First-principles data

HSE06@PBE run on ordered Mg₀.₂₅Zn₀.₇₅O (space group P3m1), ε_biax = -2.4% in the (0001) plane finished: theoretical minimum direct band gap = 2.978 eV; vs measured: Mg0.25Zn0.75O (alloy, P63mc): band gap 3.83 eV (film, optical absorption)
r²SCAN run on LaBiAl₂O₆ (space group Fm-3m), cell parameters taken from LaLuAl₂O₆ finished: theoretical band gap = 2.87 eV
LDA run on Cs₂Se₃ (space group Cmc2₁) finished: theoretical minimum direct band gap = 0.871 eV
PET-OMAD-S (machine-learned potential) run on HgAg₃ (space group Pm-3m), cell parameters taken from HgTi₃ finished: wavenumber of the lowest-lying optical phonon at the Brillouin zone centre (negative if imaginary) = 98.63 1/cm
r²SCAN run on W₄TaN₅ (space group I4/m), 3 GPa finished: theoretical band gap = 0.00 eV
r²SCAN+rVV10 run on Cr₅Te₈ (space group P-3m1), 2 GPa finished: near-Fermi-level density of states (DOS, window half-width ≈ 0.4 eV) = 0.328 states/eV per atom, spin polarisation near the Fermi level = 61.07 %, maximum atom-resolved spin moment = 3.347 Bohr magnetons
GGA-PBEsol run on Pb₂HfTiO₆ (space group Fm-3m), -2.4% strain applied along the [110] axis (remark: doubtful) finished: electron effective mass m* = 0.33 m_e
PET-OMat-S (machine-learned potential) run on LiAgCl₂ (space group P3m1) (remark: without LO-TO splitting) finished: maximum zone-center phonon frequency (no LO-TO splitting) = 316 1/cm
LDA run on alumotantite (AlTaO₄), ε_biax = +1% in the (001) plane finished: electron effective mass m* = 0.86 m_e
GGA-PBEsol run on Fe₃Co₂Ni (space group P4/mmm), -3.6% (001) biaxial strain, out-of-plane dimension fixed finished: average nearest-neighbor distance ⟨dNN⟩ = 2.371 angstrom, d_min(Co–first shell) = 2.367 angstrom, longest center-to-vertex distance in the Co coordination polyhedron = 2.752 angstrom
r²SCAN run on double perovskite Rb₂KScF₆ (space group Fm-3m) finished: theoretical band gap = 7.42 eV
HSE06 run on HfSSe (space group C2/m), 3 GPa (remark: doubtful: the step to a band edge, which was taken from another method's bands, may not hold here) finished: theoretical band gap = 0.64 eV
PET-OMat-S (machine-learned potential) run on ordered Nb₀.₅Ta₀.₅ (space group Pm-3m) finished: bulk modulus = 177 GPa
GGA-PBEsol run on ordered Hf₀.₅Zr₀.₅C (space group R-3m), ε_biax = +0.8% in the (11-20) plane finished: near-Fermi-level density of states (DOS, window half-width ≈ 0.2 eV) = 0.151 states/eV per atom, average Fermi velocity = 5.883 10⁵ m/s, E_strain = 2.593 meV atom⁻¹, mean in-plane normal stress in the tension-positive convention = 4.227 GPa
GGA-PBE run on Zr₃GeO₈ (space group Cm) (remark: doubtful) finished: electron effective mass m* = 1.11 m_e
LDA run on Ge₄S₂SeTe (space group Pm), ε_biax = +2% in the (001) plane finished: electron effective mass m* = 0.24 m_e
PET-OMat-S (machine-learned potential) run on Ba₃Cu₂As₄ (space group C2/m) finished: mean atomic volume = 28.0 Å3/atom
PET-OMat-S (machine-learned potential) run on HgZnSe2 (space group P3m1) finished: wavenumber of the lowest-lying optical phonon at the Brillouin zone centre (negative if imaginary) = 33.06 1/cm
WC run on rhombohedral BaTiO3 (space group R3m), -3% biaxial strain in the (0001) plane (remark: doubtful: the result may have an error that comes from the set-up or the analysis) finished: harmonic mean of the directional hole effective masses = 1.136 m_e
EAM (force field) run on Zr₂Ag (space group I4/mmm) (remark: doubtful: it relaxed to a cell whose proportions differ from the given one's by over 8%) finished: mean atomic volume = 21.4 Å3/atom; vs measured: volume 21.08 Å³/atom (diffraction)
SCAN run on body-centered cubic Ag finished: near-Fermi-level density of states (DOS, window half-width ≈ 0.2 eV) = 0.270 states/eV per atom, average Fermi velocity = 14.36 10⁵ m/s, Hill-averaged shear modulus GH = 22.36 GPa, Hill Young's modulus EH = 63.13 GPa, second-order elastic constant C11 = 120.4 GPa, second-order elastic constant C12 = 118.5 GPa; vs measured: Ag (fcc, Fm-3m): shear modulus 29 GPa, Young's modulus 76 GPa
GGA-PBEsol run on ordered Hf₀.₅Zr₀.₅O₂ (space group I-4m2) finished: ΔHf = -3.58 eV/atom
rVV10 run on CdSn5O6 (space group Cmm2) finished: ΔHf = -1.35 eV/atom
PBE+D3(BJ) run on W₃MoS₂Te₆ (space group Pm), ε_biax = +1% in the (001) plane finished: near-Fermi-level density of states (DOS, window half-width ≈ 0.4 eV) = 0.320 states/eV per atom, E_strain = 2.214 meV atom⁻¹, mean in-plane normal stress in the tension-positive convention = 1.585 GPa
LDA run on MnCoGe (space group P63/mmc), -2% biaxial strain in the (0001) plane finished: near-Fermi-level density of states (DOS, window half-width ≈ 0.2 eV) = 0.761 states/eV per atom, spin polarisation near the Fermi level = -12.94 %, maximum atom-resolved spin moment = 2.773 Bohr magnetons; vs measured: MnCoGe (hexagonal Ni2In-type, P63/mmc): ordered moment 2.4 μB (for Mn, NMR)
PET-OMAD-S (machine-learned potential) run on CdHgZn₃Te₅ (space group Cm), ordered Cm structure with 67% unlike-atom pairs finished: mean atomic volume = 30.4 Å3/atom
GGA-PBE run on cubic Na3SbSe4 (space group I-43m), +2.4% biaxial strain in the (001) plane (remark: without LO-TO splitting) finished: maximum zone-center phonon frequency (no LO-TO splitting) = 241 1/cm
MACE-MPA-0 (machine-learned potential) run on NbN (space group Fm-3m) finished: ΔHf = -0.93 eV/atom; vs measured: NbN (phase not stated): formation enthalpy -56.2 kcal/mol (298 K)
GGA-PBE run on AsGaAlP₃ (space group P3m1) finished: mean atomic volume = 22.8 Å3/atom
PBE+U run on SbNi₃F₁₂ (space group Im-3m) finished: mean atomic volume = 15.2 Å3/atom
GGA-PBEsol run on TiIr₃O₈ (space group C2/m) finished: near-Fermi-level density of states (DOS, window half-width ≈ 0.4 eV) = 0.410 states/eV per atom
GGA-PBE run on LuHfNbAl (space group Pmm2) finished: unit cell dimension a = 3.108 angstrom, b = 4.976 angstrom, lattice parameter c = 5.424 angstrom, density = 9.370 g/cc, average nearest-neighbor distance ⟨dNN⟩ = 3.002 angstrom